In the lab, Al0.5In0.5N (alloy, wurtzite, P63mc) shows an optical gap of 2.56 eV (film, sputtered on sapphire, degenerate n-type 10^20-10^21 cm-3, Burstein-Moss shifted). At the PBE0 level, AlInN2 [P-4m2] shows a calculated E_gap of 2.81 eV.
At the GGA-PBE level, dihafnium sulfide (Hf2S) [P6_3/mmc] (-0.75% biaxial strain in the (11-20) plane) shows a calculated E_gap of 0.00 eV.
Experimentally, unstrained MoN (P63mc) has a band gap of 0 eV (a metal, no gap). According to GGA-PBEsol, δ2-molybdenum mononitride (-4.5% uniaxial strain along [0001], other dimensions held) has a calculated E_gap of 0.00 eV.
At the DFT-LDA level, LuNaSSe [I4_1md] shows a calculated E_gap of 1.70 eV.
At the r2SCAN+rVV10 level, PbAs2O6 [P-31m] shows a calculated E_gap of 2.91 eV.
According to HSE06@PBE, ordered ZnS0.5Se0.5 [P3m1] has a calculated E_gap of 2.55 eV.
According to GGA-PBE, MgSnSeTe [Ima2] has a calculated E_gap of 0.17 eV.
At the HSE06@PBE level, CdI2-type magnesium iodide [P-3m1] (+1.12% shear strain between [1-100] and [11-20]) shows a calculated E_gap of 4.40 eV.